- Ba3Ir2O9 (space group R-3c): Boltzmann equation in r2SCAN wave-like tunneling fraction of the lattice thermal conductivity at 300 K from the Boltzmann transport equation with r2SCAN 11.16 %, average phonon broadening relative to mode frequency at 300 K from the BTE with the r2SCAN functional 1.89 %
- AgGa3As2Se2 (space group P-4m2, #115): Boltzmann equation in r2SCAN+rVV10 wave-like tunneling fraction of the lattice thermal conductivity at 300 K from the Boltzmann transport equation with r2SCAN 5.38 %, lattice thermal conductivity anisotropy κ_max/κ_min at 300 K (dispersion-corrected r2SCAN) 3.53, lattice thermal conductivity along the least conductive direction at 300 K (dispersion-corrected r2SCAN) 0.85 W/(m·K), mean fractional phonon linewidth ⟨Γ/ω⟩ at T = 300 K from vdW-corrected r²SCAN 3.0 %, average lattice thermal conductivity at 300 K from the Boltzmann transport equation with r2SCAN 2.29 W/(m·K)
- Cd2SnSiP4 (space group I-4, #82): Boltzmann equation in r2SCAN+rVV10 wave-like tunneling fraction of the lattice thermal conductivity at 300 K from the Boltzmann transport equation with r2SCAN 0.00 %, anisotropy factor κ_lat(max)/κ_lat(min) at T = 300 K from the BTE with the r2SCAN meta-GGA 1.18, κ_lat along the lowest-conductivity axis (T = 300 K, BTE, r²SCAN) 10.66 W/(m·K), mean fractional phonon linewidth ⟨Γ/ω⟩ at T = 300 K from vdW-corrected r²SCAN 1.0 %, average lattice thermal conductivity at 300 K from the Boltzmann transport equation with r2SCAN 11.91 W/(m·K)
- PbSc2S4 (space group Pnma, #62): Boltzmann equation in r2SCAN wave-like tunneling fraction of the lattice thermal conductivity at 300 K from the Boltzmann transport equation with r2SCAN 40.10 %, anisotropy factor κ_lat(max)/κ_lat(min) at T = 300 K from the BTE with the r2SCAN meta-GGA 2.50, κ_lat along the lowest-conductivity axis (T = 300 K, BTE, r²SCAN) 0.63 W/(m·K), average phonon broadening relative to mode frequency at 300 K from the BTE with the r2SCAN functional 7.13 %, Tr(κ_L)/3 (r2SCAN, T = 300 K) 1 W/(m·K)
- La3ScO6 (space group R-3, #148): Boltzmann equation in r2SCAN wave-like tunneling fraction of the lattice thermal conductivity at 300 K from the Boltzmann transport equation with r2SCAN 7.85 %, κ_ph anisotropy (most conductive over least conductive direction) at T = 300 K in r2SCAN 1.14, minimum over directions of the r2SCAN lattice thermal conductivity (LTC) at 300 K 4.91 W/(m·K), mean fractional phonon linewidth ⟨Γ/ω⟩ at T = 300 K from r²SCAN 2.7 %, average lattice thermal conductivity at 300 K from the Boltzmann transport equation with r2SCAN 5.35 W/(m·K)
- orthorhombic lanthanum scandium oxide (space group Pnma, #62): Boltzmann equation in r2SCAN wave-like tunneling fraction of the lattice thermal conductivity at 300 K from the Boltzmann transport equation with r2SCAN 8.54 %, κ_ph anisotropy (most conductive over least conductive direction) at T = 300 K in r2SCAN 1.17, minimum over directions of the r2SCAN lattice thermal conductivity (LTC) at 300 K 4.71 W/(m·K), mean fractional phonon linewidth ⟨Γ/ω⟩ at T = 300 K from r²SCAN 2.6 %, average lattice thermal conductivity at 300 K from the Boltzmann transport equation with r2SCAN 5.13 W/(m·K)
- forsterite (dimagnesium silicate): Boltzmann equation in r2SCAN wave-like tunneling fraction of the lattice thermal conductivity at 300 K from the Boltzmann transport equation with r2SCAN 5.00 %, average phonon broadening relative to mode frequency at 300 K from the BTE with the r2SCAN functional 1.20 %
- Cd4SeS3 (space group Pmn2_1, #31): Boltzmann equation in r2SCAN+rVV10 wave-like tunneling fraction of the lattice thermal conductivity at 300 K from the Boltzmann transport equation with r2SCAN 2.54 %, anisotropy factor κ_lat(max)/κ_lat(min) at T = 300 K from the BTE with the r2SCAN meta-GGA 1.06, κ_lat along the lowest-conductivity axis (T = 300 K, BTE, r²SCAN) 5.62 W/(m·K), average phonon broadening relative to mode frequency at 300 K from the BTE with the r2SCAN functional 1.60 %, average lattice thermal conductivity at 300 K from the Boltzmann transport equation with r2SCAN 5.85 W/(m·K)
- lutetium disilicate (Lu2Si2O7) (space group C2/m, #12): Boltzmann equation in r2SCAN wave-like tunneling fraction of the lattice thermal conductivity at 300 K from the Boltzmann transport equation with r2SCAN 2.43 %, anisotropy factor κ_lat(max)/κ_lat(min) at T = 300 K from the BTE with the r2SCAN meta-GGA 1.59, κ_lat along the lowest-conductivity axis (T = 300 K, BTE, r²SCAN) 7.07 W/(m·K), average phonon broadening relative to mode frequency at 300 K from the BTE with the r2SCAN functional 1.64 %, Tr(κ_L)/3 (r2SCAN, T = 300 K) 9.2 W/(m·K); vs experiment: thermal conductivity = 8.7 W/(m K) (polycrystal, 295 K, steady-state thermoreflectance)
- TeSe3O (space group P1, #1): Boltzmann equation in r2SCAN+rVV10 wave-like tunneling fraction of the lattice thermal conductivity at 300 K from the Boltzmann transport equation with r2SCAN 25.76 %, anisotropy factor κ_lat(max)/κ_lat(min) at T = 300 K from the BTE with the r2SCAN meta-GGA 1.32, κ_lat along the lowest-conductivity axis (T = 300 K, BTE, r²SCAN) 0.55 W/(m·K), average phonon broadening relative to mode frequency at 300 K from the BTE with the r2SCAN functional 7.33 %, average lattice thermal conductivity at 300 K from the Boltzmann transport equation with r2SCAN 0.63 W/(m·K)
- iron tetraphosphide (FeP4) (space group C222_1, #20): Boltzmann equation in r2SCAN wave-like tunneling fraction of the lattice thermal conductivity at 300 K from the Boltzmann transport equation with r2SCAN 0.27 %, anisotropy factor κ_lat(max)/κ_lat(min) at T = 300 K from the BTE with the r2SCAN meta-GGA 1.29, κ_lat along the lowest-conductivity axis (T = 300 K, BTE, r²SCAN) 31.31 W/(m·K), average phonon broadening relative to mode frequency at 300 K from the BTE with the r2SCAN functional 0.21 %, Tr(κ_L)/3 (r2SCAN, T = 300 K) 35.5 W/(m·K)
- BaCu2GeS4 (space group P3_121, #152): Boltzmann equation in r2SCAN wave-like tunneling fraction of the lattice thermal conductivity at 300 K from the Boltzmann transport equation with r2SCAN 10.60 %, anisotropy factor κ_lat(max)/κ_lat(min) at T = 300 K from the BTE with the r2SCAN meta-GGA 1.07, κ_lat along the lowest-conductivity axis (T = 300 K, BTE, r²SCAN) 1.73 W/(m·K), average phonon broadening relative to mode frequency at 300 K from the BTE with the r2SCAN functional 4.59 %, average lattice thermal conductivity at 300 K from the Boltzmann transport equation with r2SCAN 1.82 W/(m·K)